DFT results

formula; space group; system; method; remark; result; observed
SbTaO4; Pnc2; -; DFT-PBEsol; -; "one-third of the trace of the high-frequency dielectric tensor 6.410; long-wavelength refractive index n∞ averaged over polarisation directions 2.532"; SbTaO4 (stibiotantalite, Pna21): refractive index = 2.37 (at 589 nm, least principal value)
orthorhombic In2Ga4AlP7; #44; uniaxial [100] strain of -2%; DFT-PBEsol; doubtful; "one-third of the trace of the high-frequency dielectric tensor 10.47; long-wavelength refractive index n∞ averaged over polarisation directions 3.235"; -
cubic barium telluride; #221; -1% isotropic strain within the (001) plane; DFT-PBEsol; doubtful; "one-third of the trace of the high-frequency dielectric tensor 9.581; long-wavelength refractive index n∞ averaged over polarisation directions 3.095"; "unstrained BaTe (cubic, Fm-3m): refractive index = 2.44 (at 589 nm, 298 K); unstrained BaTe (rock-salt, Fm-3m): electronic permittivity = 5.66"
LiNbO3-type zinc metastannate; -; -; r2SCAN+D3(BJ); -; "one-third of the trace of the high-frequency dielectric tensor 4.295; long-wavelength refractive index n∞ averaged over polarisation directions 2.072"; -
triclinic Cd6Se2TeS3; #1; -; DFT-PBEsol; doubtful; "one-third of the trace of the high-frequency dielectric tensor 7.584; long-wavelength refractive index n∞ averaged over polarisation directions 2.754"; -
monoclinic Rb2InLaS4; #10; -; DFT-PBEsol; doubtful; "one-third of the trace of the high-frequency dielectric tensor 5.509; long-wavelength refractive index n∞ averaged over polarisation directions 2.347"; -
tetragonal Sr2CaMgO4; #119; -; r2SCAN+D3(BJ); -; "one-third of the trace of the high-frequency dielectric tensor 3.505; long-wavelength refractive index n∞ averaged over polarisation directions 1.872; refractive index difference ne − no -0.021"; -
monoclinic PbN3Cl; #11; uniaxial [001] strain of +0.8%; SG4; -; "one-third of the trace of the high-frequency dielectric tensor 5.274; long-wavelength refractive index n∞ averaged over polarisation directions 2.297"; -
orthorhombic Pb3SnS4; #38; -; DFT-PBEsol; doubtful; "one-third of the trace of the high-frequency dielectric tensor 17.09; long-wavelength refractive index n∞ averaged over polarisation directions 4.134"; -
tetragonal Rb2CdZrO4; #82; -; DFT-r2SCAN; -; "one-third of the trace of the high-frequency dielectric tensor 3.107; long-wavelength refractive index n∞ averaged over polarisation directions 1.763; refractive index difference ne − no -0.043"; -
AgCd2InSe2S2; Fmm2; -; DFT-r2SCAN; doubtful; "one-third of the trace of the high-frequency dielectric tensor 6.604; long-wavelength refractive index n∞ averaged over polarisation directions 2.570"; -
orthorhombic Cs2TlPO4; #44; -; AM05; -; "one-third of the trace of the high-frequency dielectric tensor 3.267; long-wavelength refractive index n∞ averaged over polarisation directions 1.808"; -
tetragonal K2AlTlTe4; #121; -; r2SCAN+D3(BJ)-ATM; doubtful; "one-third of the trace of the high-frequency dielectric tensor 7.359; long-wavelength refractive index n∞ averaged over polarisation directions 2.713"; -
monoclinic Y2AsPSe8; #5; -; r2SCAN+D3(BJ); doubtful; "one-third of the trace of the high-frequency dielectric tensor 9.163; long-wavelength refractive index n∞ averaged over polarisation directions 3.027"; -
orthorhombic magnesium metastannate; #62; -; SOGGA; -; "one-third of the trace of the high-frequency dielectric tensor 4.144; long-wavelength refractive index n∞ averaged over polarisation directions 2.036"; -
rhombohedral CaB2HfO6; #167; -; r2SCAN+D3(BJ); -; "one-third of the trace of the high-frequency dielectric tensor 3.180; long-wavelength refractive index n∞ averaged over polarisation directions 1.783; refractive index difference ne − no -0.121"; -
orthorhombic zinc germanate; #36; -; r2SCAN+D3(BJ); -; "one-third of the trace of the high-frequency dielectric tensor 4.377; long-wavelength refractive index n∞ averaged over polarisation directions 2.092"; Zn2GeO4 (R-3): refractive index = 1.802 (at 589 nm, greatest principal value)
rhombohedral KSnP; #160; -; DFT-PBEsol; doubtful; "one-third of the trace of the high-frequency dielectric tensor 9.166; long-wavelength refractive index n∞ averaged over polarisation directions 3.028"; -
orthorhombic BaCdF4; #36; -; DFT-r2SCAN; -; "one-third of the trace of the high-frequency dielectric tensor 2.374; long-wavelength refractive index n∞ averaged over polarisation directions 1.541"; -
SiGeN2O; P1; -; r2SCAN+D3(BJ)-ATM; -; "one-third of the trace of the high-frequency dielectric tensor 3.657; long-wavelength refractive index n∞ averaged over polarisation directions 1.912"; -
cubic Sc2GeSe4; #227; -; DFT-PBEsol; doubtful; "one-third of the trace of the high-frequency dielectric tensor 16.74; orientation-averaged phonon thermal conductivity at 300 K 1.873 W/(m·K); κl,avg (300 K, no isotope scattering) 1.888 W/(m·K); long-wavelength refractive index n∞ averaged over polarisation directions 4.091"; -
rhombohedral potassium sodium niobate; #160; -; DFT-r2SCAN; -; "one-third of the trace of the high-frequency dielectric tensor 4.827; long-wavelength refractive index n∞ averaged over polarisation directions 2.197; refractive index difference ne − no -0.094"; "KNaNb2O6 (alloy, Amm2): electronic permittivity = 4.8 (99% dense, 295 K, oscillator fit to infrared reflectivity and THz spectra); Na0.5K0.5NbO3 (alloy, Amm2): refractive index = 2.23 (film, at 670 nm, along c, 298 K, approximate value, waveguide refractometry)"
orthorhombic Rb2Au2SeS; #38; -; DFT-PBEsol; -; "one-third of the trace of the high-frequency dielectric tensor 4.745; long-wavelength refractive index n∞ averaged over polarisation directions 2.178"; -
monoclinic MgCd3S2TeSe; #8; -; DFT-PBEsol; doubtful; "one-third of the trace of the high-frequency dielectric tensor 6.597; long-wavelength refractive index n∞ averaged over polarisation directions 2.568"; -
monoclinic CaBi2S4; #12; -; DFT-PBEsol; -; "one-third of the trace of the high-frequency dielectric tensor 7.889; long-wavelength refractive index n∞ averaged over polarisation directions 2.809"; -
trigonal RbHgInF6; #149; same cell size and shape as RbHgScF6; SOGGA; -; "one-third of the trace of the high-frequency dielectric tensor 2.248; long-wavelength refractive index n∞ averaged over polarisation directions 1.499; refractive index difference ne − no -0.105"; -
orthorhombic strontium scandate; #63; -; DFT-PBEsol; -; "one-third of the trace of the high-frequency dielectric tensor 4.613; long-wavelength refractive index n∞ averaged over polarisation directions 2.148"; -
orthorhombic Ag3Cl2At; #44; -; DFT-PBEsol; doubtful: it relaxed to a cell whose proportions differ from the given one's by over 8%; "one-third of the trace of the high-frequency dielectric tensor 5.550; long-wavelength refractive index n∞ averaged over polarisation directions 2.356"; -
Ca3BAsO3; P63/mmc; -; PBEsol+D3(BJ); -; "one-third of the trace of the high-frequency dielectric tensor 5.321; long-wavelength refractive index n∞ averaged over polarisation directions 2.307; refractive index difference ne − no -0.145"; -
monoclinic Mg2CdZnS4; #8; -; DFT-r2SCAN; -; "one-third of the trace of the high-frequency dielectric tensor 4.520; long-wavelength refractive index n∞ averaged over polarisation directions 2.126"; -
Sc2SiGeO7; Cm; -1.5% biaxial strain in the (001) plane; AK13; -; "one-third of the trace of the high-frequency dielectric tensor 3.368; long-wavelength refractive index n∞ averaged over polarisation directions 1.835"; -
trigonal RbPbSbBr6; #149; -; DFT-PBEsol; -; "one-third of the trace of the high-frequency dielectric tensor 3.837; long-wavelength refractive index n∞ averaged over polarisation directions 1.959"; -